Simulation summary

## Rb2S3 (space group Cmc21)
DFT-PBE results
cell volume per atom: 32.1 Å³ per atom
experimental value: volume 30.28 Å³/atom (diffraction)

## HfTi2Ni3Sn3 (space group Imm2)
DFT-PBE results
cell volume per atom: 18.1 Å³ per atom